Comparing methods with experiment: volume

Cs3AuO (P63/mmc). Experiment gives 37.49 Å³/atom (diffraction). Calculations give 37.78 Å³/atom with r2SCAN, 35.85 Å³/atom with PBEsol and 37.07 Å³/atom with r2SCAN+D4.

Sr5Nb5O16 (Pmn21). In the lab it is 14.15 Å³/atom (diffraction). Calculations give 14.33 Å³/atom with r2SCAN.

K2HoWO4(PO4) (Ibca). Experiment gives 15.83 Å³/atom (293 K, diffraction). Calculations give 15.73 Å³/atom with r2SCAN.

C4H4Li2O6 (P21/c). Measurements give 9.07 Å³/atom (120 K, diffraction). Calculations give 8.78 Å³/atom with r2SCAN+rVV10.